When In8AsPSb6 (space group Imm2) is calculated with r2SCAN, the V/N is 33.1 Å³/atom.
We ran SevenNet-0 (machine-learned potential) on Zn4Se2TeS (space group Pmm2) and found that its V/N is 24.1 Å³/atom.
When Hf3Zr6V4Co (space group P6_3/mmc) is calculated with PBE, the V/N is 19.3 Å³/atom.
When Pb2SiC (space group Cm) is calculated with MACE-MPA-0 (machine-learned potential), the V/N is 24.6 Å³/atom.
In experiments on PbS (Fm-3m), the volume is 26.15 Å³/atom (diffraction). When galena (lead sulfide) (space group Fm-3m) is calculated with PBE, the V/N is 27.0 Å³/atom.
We ran PET-MAD-S 1.6 (machine-learned potential) on La2GaAlO6 (space group P4/mmm) (pressure: 7.5 GPa) and found that its V/N is 10.8 Å³/atom.
In experiments on Cu2HgSnSe4 (I-42m), the volume is 24.25 Å³/atom (diffraction). When stannite Cu2HgSnSe4 (space group I-42m) is calculated with MACE-MPA-0+D3(BJ) (machine-learned potential), the V/N is 24.4 Å³/atom.
We ran PBE on P2TeO8 (space group Pnnm) and found that its V/N is 12.9 Å³/atom.
We ran PBEsol on W2Ti2Si3Ge (space group Pmm2) ((010) plane strained biaxially by +1%) and found that its V/N is 14.8 Å³/atom.
We ran PBEsol on BaSrSnZrO6 (space group F-43m) and found that its V/N is 14.1 Å³/atom.
When CsW3O9 (space group P6/mmm) (under uniaxial strain of -0.5% in the [0001] direction) is calculated with PBEsol, the V/N is 14.0 Å³/atom.
When NbZrSiO6 (space group P3m1) is calculated with MACE-MPA-0 (machine-learned potential), the V/N is 10.1 Å³/atom.
When GaAl3N4 (space group P3m1) is calculated with PBEsol, the V/N is 10.9 Å³/atom.
When MnFeNi6 (space group Fm-3m) is calculated with PBEsol, the V/N is 10.7 Å³/atom.
Measurements on Nb2Se3 (P21/m) find a volume of 20.02 Å³/atom (diffraction). We ran GFN1-xTB (tight binding) on Nb2Se3 (space group P2_1/m) and found that its V/N is 18.2 Å³/atom.
When GaAlSb2 (space group R3m) is calculated with r2SCAN, the V/N is 29.0 Å³/atom.
We ran PET-MAD-S 1.6 (machine-learned potential) on Cr3TaCN3 (space group P3m1) (+0.8% uniaxial strain along [0001]) and found that its V/N is 9.0 Å³/atom.
We ran r2SCAN on Sr4CuCoN4 (space group C2/m) and found that its V/N is 18.2 Å³/atom.
We ran GFN1-xTB (tight binding) on In2Ga3AlP6 (space group Cm) and found that its V/N is 23.3 Å³/atom.
When MgCdZn6O8 (space group Cm) is calculated with MACE-MPA-0 (machine-learned potential), the V/N is 12.9 Å³/atom.
We ran MACE-MPA-0 (machine-learned potential) on SnGeSi2O8 (space group Cmmm) and found that its V/N is 9.5 Å³/atom.
Experimentally, unstrained NiAl (Pm-3m) has a volume of 11.96 Å³/atom (diffraction). We ran PBE on nickel monoaluminide (space group R-3m) ((0001) plane strained biaxially by -0.8%) and found that its V/N is 12.5 Å³/atom.
When Ti2Nb3VN6 (space group Cm) ((001) plane strained biaxially by -2%) is calculated with PET-OMat-S (machine-learned potential), the V/N is 10.0 Å³/atom.
We ran r2SCAN on WMoN2 (space group Cc) ((001) plane strained biaxially by -3%) and found that its V/N is 9.8 Å³/atom.
When CrNiTe2 (space group P-3m1) is calculated with PBE, the V/N is 20.7 Å³/atom.
We ran PET-OMat-S (machine-learned potential) on Ba3HfSn2O9 (space group P4/mmm) and found that its V/N is 14.7 Å³/atom.
Experimentally, CdSe (P63mc) has a volume of 28.05 Å³/atom (diffraction). We ran r2SCAN on zinc-blende cadmium selenide (space group F-43m) and found that its V/N is 28.9 Å³/atom.
We ran PBE+U on CsGdGeSe4 (space group P2_12_12_1) and found that its V/N is 33.0 Å³/atom.
We ran r²SCAN+rVV10 on In2AlAs3 (space group P3m1) and found that its V/N is 26.2 Å³/atom.
Experimentally, IrSi (Pnma) has a volume of 13.99 Å³/atom (diffraction). We ran PBE on IrSi (space group P213) and found that its V/N is 13.6 Å³/atom.
We ran PBE on SnGe3Si2N8 (space group Pm) (+2.4% biaxial strain in the (001) plane) and found that its V/N is 12.9 Å³/atom.
In experiments on LuAu2In (Fm-3m), the volume is 19.84 Å³/atom (diffraction). When Heusler LuAu2In is calculated with RPBE, the V/N is 21.4 Å³/atom.